{"compound": "KTaO3", "space_group": "Pm-3m, cubic", "method": "rVV10", "volume [Å³ per atom]": 13, "lab value": "volume 12.69 Å³/atom (298 K, diffraction)"}
{"compound": "IrGe", "space_group": "Pnma, orthorhombic", "method": "DFT-PBE", "volume [Å³ per atom]": 16, "lab value": "volume 15.37 Å³/atom (diffraction)"}
{"compound": "K2PdSe10", "space_group": "Pbam, orthorhombic", "method": "BLYP", "remark": "it relaxed far from the starting structure", "volume [Å³ per atom]": 41}
{"compound": "HgCr2S4", "space_group": "Fd-3m", "method": "AM05", "volume [Å³ per atom]": 19}
{"compound": "CdCl2-type NiI2", "method": "BLYP", "remark": "it relaxed far from the starting structure", "volume [Å³ per atom]": 57}
{"compound": "monoclinic Cu2GeS3", "method": "BLYP", "volume [Å³ per atom]": 20}
{"compound": "α-ThC2", "space_group": "C2/c, monoclinic", "method": "HSE06+D3", "volume [Å³ per atom]": 15, "lab value": "volume 14.69 Å³/atom (diffraction)"}
{"compound": "δ-TiH2", "space_group": "Fm-3m, cubic", "method": "PBE+D3", "volume [Å³ per atom]": 7, "lab value": "volume 7.42 Å³/atom (diffraction)"}
{"compound": "CaI2", "space_group": "P-3m1, trigonal", "method": "r2SCAN0", "volume [Å³ per atom]": 43}
{"compound": "ordered GaSn0.5Ge0.5S3", "space_group": "Fdd2, orthorhombic", "method": "DFT-PBEsol", "volume [Å³ per atom]": 23, "lab value": "volume 23.79 Å³/atom (298 K, diffraction)"}
{"compound": "Sn4As3", "space_group": "R-3m", "method": "vdW-DF-cx", "volume [Å³ per atom]": 25, "lab value": "volume 24.76 Å³/atom (diffraction)"}
{"compound": "Hg2SO4", "space_group": "P2/c, monoclinic", "method": "vdW-DF-cx", "volume [Å³ per atom]": 17, "lab value": "volume 16.61 Å³/atom (diffraction)"}
{"compound": "Zn2Mo3O8", "space_group": "P63mc, hexagonal", "method": "PBE0", "volume [Å³ per atom]": 11, "lab value": "volume 10.94 Å³/atom (diffraction)"}
{"compound": "foordite (SnNb2O6)", "method": "DFT-HSE06", "volume [Å³ per atom]": 13, "lab value": "volume 12.87 Å³/atom (diffraction)"}
{"compound": "LiCrGe2O6 pyroxene", "method": "optB88-vdW", "volume [Å³ per atom]": 11, "lab value": "volume 10.79 Å³/atom (295 K, diffraction)"}
{"compound": "alpha-KLuW2O8", "method": "r2SCAN+D3", "volume [Å³ per atom]": 13, "lab value": "volume 12.78 Å³/atom (293 K, diffraction)"}